Task: estimate the Hartree-Fock result for GdInCl6 in C2/c.
Answer: largest spin moment on one atom 6.923 μB

Task: estimate the GGA-PBEsol result for Cu₂CoI₄ in No. 42.
Answer: largest spin moment on one atom 2.096 μB

Task: estimate the HSE result for URuGa5 in P4/mmm.
Answer: largest spin moment on one atom 2.418 μB

Task: estimate the rVV10 result for C10H24Cu2N4O8 in P-1 (at 0.5 GPa) (remark: not the ground state).
Answer: largest spin moment on one atom 0.571 μB

Task: estimate the MS-B86bl result for MgLa₂FeO₆ in No. 12 (external pressure of 2 GPa).
Answer: largest spin moment on one atom 1.709 μB

Task: estimate the HSE result for Magnéli phase V₉O₁₇ (under biaxial strain of -0.75% in the (001) plane) (remark: doubtful: the cells may differ in a second way, such as a distortion that only some of them made, so their differences needn't come from the stated change).
Answer: largest spin moment on one atom 1.367 μB

Q: What does r²SCAN give for MgReF₆ in No. 148 (external pressure of 10 GPa) (remark: doubtful: two programs disagree under PBEsol)?
A: The largest spin moment on one atom is 2.583 μB.

Task: estimate the HSE result for MgMn₃Te₄ in No. 215 (remark: not the ground state).
Answer: largest spin moment on one atom 4.515 μB

Q: What does r2SCAN+D3(BJ)+SOC give for β-oxygen (external pressure of 0.5 GPa)?
A: The largest spin moment on one atom is 0.831 μB and the largest orbital moment on one atom, in size is 0.000 μB.

Q: What does AM05 give for Ni₂CrTaO₆ in No. 146?
A: The largest spin moment on one atom is 2.651 μB.

Task: estimate the WC result for Pd9NiAg2 in P4/mmm (-3% biaxial strain in the (001) plane) (remark: doubtful: the k-mesh, or the interpolation on it, may be too coarse).
Answer: largest spin moment on one atom 0.771 μB

Task: estimate the r²SCAN result for Na₃Li₅MnO₆ in No. 36.
Answer: largest spin moment on one atom 2.700 μB

Q: What does r²SCAN give for MgV₂O₅ in No. 63?
A: The largest spin moment on one atom is 1.026 μB and the median energy of the optical transitions is 4.576 eV.

Q: What does vdW-DF-C09 give for C₄H₁₂CuN₂O₆ in No. 15?
A: The largest spin moment on one atom is 0.564 μB.

Q: What does r²SCAN give for zircon gadolinium vanadate?
A: The largest spin moment on one atom is 6.750 μB.

Task: estimate the DFT-LDA result for Pb₂CoTeO₆ in No. 148.
Answer: largest spin moment on one atom 2.482 μB
Measurements on Pb2CoTeO6 (monoclinic ordered double perovskite, P21/c) find an ordered moment of 2.43 μB (for Co, 5 K, neutron powder diffraction).